DFT results

Q: What does HSE06+D3 give for AlS6Y3 (Cmc2_1)?
A: The formation energy per atom is -2.15 eV per atom.

Task: estimate the DFT-r2SCAN result for the (011) surface of CaN4O2Ta2Zr (P1).
Answer: surface formation energy 1.57 J/m²

Task: estimate the Boltzmann equation in the hybrid HSE06 result for Mn4O8Rb (C2/m).
Answer: coherence fraction κC/κL at 300 K (HSE06, BTE) 3.93 % and average frequency-normalised phonon broadening at 300 K at the HSE06 level 1.4 %

Task: estimate the DFT-HSE06 result for AsBe2P3Si2 (C2).
Answer: formation energy per atom -0.41 eV per atom

Q: What does DFT-r2SCAN give for HfSnS3 (R-3)?
A: The net magnetization is 0.00 Bohr magnetons per atom.

Q: What does Meep, on r²SCAN with the gap of HSE06 give for Ga2Pd6S9 (F222)?
A: The wire grid polariser extinction ratio (ER) at 193 nm is 28.3 dB and the WGP transmittance T at λ = 193 nm is 28 %.

Task: estimate the first-order quasi-harmonic phonons in HSE06 (with r²SCAN's k-mesh correction) result for calcite-type aluminum orthoborate.
Answer: quasi-harmonic atomic volume at 300 K (HSE06) 7.98 Å^3/atom and fraction of the positive contribution to thermal expansion canceled by modes with negative Grüneisen parameters at 300 K (HSE06) 0.00 %
Measurements on AlBO3 (R-3c) find a volume of 7.91 Å³/atom (diffraction).

Q: What does DFT-r2SCAN give for Ge3Si4Sr (R-3m)?
A: The modulus of elasticity in shear is 54 GPa and the Young's modulus E is 130 GPa.

Task: estimate the the Bethe-Salpeter equation for an X-ray absorption spectrum (on r²SCAN's bands) result for IK3O2 (P4/mmm).
Answer: σ_abs at the first O K-edge XAS peak (BSE) 5.42 Mb

Q: What does Boltzmann equation in PET-MAD, on a structure that the potential relaxed and DFT didn't give for CuGaTe2 (copper gallium telluride) (P-4m2) (temperature: 300)?
A: The relative weight of the Wigner coherence term in κ_lat at 300 K (BTE with an ML interatomic potential) is 0.30 %, the relative contribution of four-phonon processes to the scattering of heat-carrying modes at 300 K, from the Boltzmann transport equation with a machine-learned potential is 17.2 %, the phonon mean free path at 50% cumulative lattice thermal conductivity at 300 K (BTE, machine-learning potential) is 177.1 nm, the 300 K lattice thermal conductivity (LTC) along a from the Peierls–Boltzmann equation using a machine-learned potential is 15.44 W/m-K, the MLIP-based phonon thermal conductivity in the b direction at 300 K from Boltzmann transport theory is 15.44 W/m-K and the c-axis κ_lat at 300 K from Boltzmann transport with a machine-learned force field is 13.63 W/m-K.
In the lab, CuGaTe2 (I-42d) shows a thermal conductivity of 7.4 W/(m K) (300 K) and a thermal conductivity of 8 W/(m K) (polycrystal, 295 K, laser flash with Dulong-Petit heat capacity).

Q: What does Boltzmann equation in PET-MAD, on a structure that the potential relaxed and DFT didn't give for Cu3SeTaTe3 (R3m) (temperature: 300)?
A: The orientationally averaged κph at T = 300 K from the BTE with MLIP force constants is 5.25 W/m-K, the lattice thermal conductivity along the most conductive direction at 300 K from the Boltzmann transport equation with a machine-learned potential is 5.63 W/m-K, the lowest directional lattice thermal conductivity at 300 K from the Boltzmann transport equation with a machine-learning interatomic potential is 5.06 W/m-K, the κph anisotropy ratio (max/min, 300 K, MLFF + BTE) is 1.11, the average lattice thermal conductivity without isotope scattering at 300 K from the Boltzmann transport equation with a machine-learned interatomic potential is 5.31 W/m-K and the average phonon broadening relative to mode frequency at 300 K from the BTE with a machine-learning force field is 1.48 %.

Q: What does HSE06+D3 give for Ag2ZnGeTe4 (P3m1)?
A: The calculated E_gap is 0.00 eV.

Q: What does r²SCAN, from the optical spectrum give for BaMg2Zn4 (I4/mmm)?
A: The intraband plasma frequency is 4.34 eV.

Q: What does DFT-HSE06 give for CoAsTe (P21/c)?
A: The calculated lowest direct bandgap is 0.58 eV.

Q: What does DFT-r2SCAN give for the (10-12) surface of Au4BaCa (P6/mmm)?
A: The work function Φ is 3.17 eV.

Task: estimate the r²SCAN+D4 with independent particles and HSE06's gap, at long wavelengths result for Ge8SeTe7 (R3m).
Answer: independent-particle birefringence Δn in the long-wavelength limit 0.462 and long-wavelength refractive index (IPA) 5.26